First-principles data

LaCu2BiO2Te2 in P4mm | HSE06 | formation energy: -1.3 eV per atom
ordered Sr0.5Ca0.5S in R-3m, (10-10)-plane biaxial strain: +3% | HSE06 | calculated energy gap: 3.4 eV
Cs2MgBrClI2 in Immm | PET-MAD-S 1.6+D3(BJ) (machine-learned potential) | frequency of the lowest Γ-point optical mode (negative values denote imaginary frequencies): 33.18 cm^-1
ordered Ba0.5Ca0.5IrGe3 in Amm2, under an applied pressure of 6 GPa | PBEsol | frequency of the lowest Γ-point optical mode (negative values denote imaginary frequencies): 79.32 cm^-1
Ga2Zn2Y in I4/mmm, under an applied pressure of 3 GPa | HSE06 | frequency of the lowest Γ-point optical mode (negative values denote imaginary frequencies): 89.88 cm^-1
Ni3AlBa2Ge4 in C222 | PBEsol (remark: doubtful: the cell and its end members may not have kept one structure) | enthalpy of mixing ΔH_mix from the I4/mmm end members BaAl2Ge2 and BaNi2Ge2: 18.79 meV per atom
MgPdF6 in R-3, in the PdZnF6 lattice | DD-RSH-CAM | calculated energy gap: 7.8 eV
GaLaOS2 in Pca2_1 | HSE06 | calculated energy gap: 3.6 eV; vs measured: GaLaOS2 (Pbcm): band gap 3.0 eV (diffuse reflectance)